{"formula": "BaCu4Se3", "sg": "Cmcm", "case": "neutral Ba vacancy defect (Vac_Ba), simulation box of 32 atoms", "xc": "optB88-vdW", "calculated largest energy gap near the Fermi level [eV]": 0.427, "calculated E_LUMO − E_HOMO [eV]": 0.000}
{"formula": "Ge8S3Se4Te", "sg": "Pm", "case": "neutral Se antisite on the S site (Se_S) (site 3 of 3), simulation box of 32 atoms", "xc": "HSE06", "calculated largest energy gap near the Fermi level [eV]": 1.294, "calculated E_LUMO − E_HOMO [eV]": 1.294}
{"formula": "Bi2Te3", "case": "As substituting for Te (site 2 of 3) in a sheet, 1 in 18", "xc": "HSE06", "calculated largest energy gap near the Fermi level [eV]": 1.381, "calculated E_LUMO − E_HOMO [eV]": 0.000}
{"formula": "scheelite-type O4VY", "xc": "DD-RSH-CAM", "calculated largest energy gap near the Fermi level [eV]": 5.995, "calculated E_LUMO − E_HOMO [eV]": 5.995, "lab value": "O4VY (I41/amd): band gap 3.7 eV (host lattice of activated phosphor)"}
{"formula": "AuI4O12Rb", "sg": "C2", "case": "neutral Au antisite on the I site (Au_I) (site 1 of 2), simulation box of 36 atoms", "xc": "HSE06", "calculated largest energy gap near the Fermi level [eV]": 2.823, "calculated E_LUMO − E_HOMO [eV]": 2.823, "net spin magnetization integrated over the cell [μ_B]": 2, "largest local magnetic moment (spin contribution) [μ_B]": 0.835, "lab value": "undoped AuI4O12Rb (C2): band gap 2.5 eV"}
{"formula": "GaNbO4", "sg": "C2/m", "case": "Al incorporated on the Ga sublattice (Al_Ga), 1 of 6 replaced", "xc": "r2SCAN0", "remark": "doubtful: the cell isn't fully relaxed", "calculated largest energy gap near the Fermi level [eV]": 6.336, "calculated E_LUMO − E_HOMO [eV]": 6.336}
{"formula": "BaPtS6", "sg": "P-1", "case": "neutral Pt antisite on the S site (Pt_S) (next to 1 Pt and 1 S), simulation box of 24 atoms", "xc": "HSE06", "calculated largest energy gap near the Fermi level [eV]": 1.346, "calculated E_LUMO − E_HOMO [eV]": 1.346}
{"formula": "BaCuScSe3", "sg": "Cmcm", "case": "Br incorporated on the Se sublattice (Br_Se) (4-fold site), 1 of 18 replaced", "xc": "PBEsol", "calculated largest energy gap near the Fermi level [eV]": 0.664, "calculated E_LUMO − E_HOMO [eV]": 0.000}
{"formula": "Be2La2O5", "sg": "C2/c", "case": "S substituting for O (site 3 of 4), 1 in 20", "xc": "DSH", "calculated largest energy gap near the Fermi level [eV]": 6.187, "calculated E_LUMO − E_HOMO [eV]": 6.187}
{"formula": "CdS4Zn3", "sg": "Cm", "xc": "TASK", "calculated largest energy gap near the Fermi level [eV]": 3.386, "calculated E_LUMO − E_HOMO [eV]": 3.386, "lab value": "Cd0.25Zn0.75S (alloy, P63mc): band gap 3.2 eV (film, optical absorption)"}
{"formula": "AlGa3N3P", "sg": "Pm", "xc": "HSE06", "calculated largest energy gap near the Fermi level [eV]": 0.784, "calculated E_LUMO − E_HOMO [eV]": 0.784}
{"formula": "AsP2Rb2", "sg": "Fmmm", "xc": "r2SCAN+rVV10", "calculated largest energy gap near the Fermi level [eV]": 0.842, "calculated E_LUMO − E_HOMO [eV]": 0.842}
{"formula": "GaAl7N8", "sg": "Fmm2", "case": "neutral N vacancy (site 2 of 5), 64-atom cell", "xc": "PBEsol+D3(BJ)", "calculated largest energy gap near the Fermi level [eV]": 2.006, "calculated E_LUMO − E_HOMO [eV]": 0.478}
{"formula": "AlNbO4", "sg": "P2/c", "case": "neutral Nb antisite on the Al site (Nb_Al), simulation box of 48 atoms", "xc": "r2SCANh", "calculated largest energy gap near the Fermi level [eV]": 3.491, "calculated E_LUMO − E_HOMO [eV]": 0.966, "net spin magnetization integrated over the cell [μ_B]": 2, "largest local magnetic moment (spin contribution) [μ_B]": 0.680}
{"formula": "AsGaIn4P4", "sg": "I-4m2", "xc": "HLE16", "calculated largest energy gap near the Fermi level [eV]": 0.969, "calculated E_LUMO − E_HOMO [eV]": 0.969}
{"formula": "Se4SnZn2", "sg": "P-42m", "case": "neutral Zn self-interstitial (Zn_i), simulation box of 28 atoms", "xc": "DSH", "calculated largest energy gap near the Fermi level [eV]": 0.675}
{"formula": "BiMg2O6Sc", "sg": "R3", "xc": "SCAN+rVV10", "calculated largest energy gap near the Fermi level [eV]": 2.461, "calculated E_LUMO − E_HOMO [eV]": 2.461}
{"formula": "Cu2HgS2Se2Si", "sg": "C2", "case": "vanadium incorporated on the Si sublattice, 1 of 4 replaced", "xc": "HSE06", "calculated largest energy gap near the Fermi level [eV]": 1.129, "calculated E_LUMO − E_HOMO [eV]": 1.129, "net spin magnetization integrated over the cell [μ_B]": 1, "largest local magnetic moment (spin contribution) [μ_B]": 1.169}
{"formula": "PtSe6Sn2", "sg": "P-31m", "xc": "SOGGA", "calculated largest energy gap near the Fermi level [eV]": 0.807, "calculated E_LUMO − E_HOMO [eV]": 0.807}
{"formula": "AsCl3Zn3", "sg": "Pm", "case": "neutral Zn vacancy defect (Vac_Zn) (site 2 of 3), simulation box of 28 atoms", "xc": "SOGGA11-X", "calculated largest energy gap near the Fermi level [eV]": 3.662, "calculated E_LUMO − E_HOMO [eV]": 3.662}
{"formula": "Cd2SSe", "sg": "I212121", "case": "neutral Se vacancy defect (Vac_Se) (site 1 of 2), simulation box of 32 atoms", "xc": "HSE06", "calculated largest energy gap near the Fermi level [eV]": 1.573, "calculated E_LUMO − E_HOMO [eV]": 1.573}
{"formula": "AcHgIO6", "sg": "P312", "case": "neutral Ac self-interstitial (Ac_i), simulation box of 27 atoms", "xc": "HSE06", "calculated largest energy gap near the Fermi level [eV]": 1.780, "calculated E_LUMO − E_HOMO [eV]": 0.000}
{"formula": "lithium niobite (LiNbO2)", "case": "Sb incorporated on the Li sublattice (Sb_Li), 1 of 8 replaced", "xc": "LDA", "remark": "doubtful", "calculated largest energy gap near the Fermi level [eV]": 0.963}
{"formula": "BiN9", "sg": "P-1", "case": "neutral N vacancy defect (Vac_N) (site 9 of 9), simulation box of 40 atoms", "xc": "optB88-vdW", "calculated largest energy gap near the Fermi level [eV]": 1.841, "calculated E_LUMO − E_HOMO [eV]": 0.205}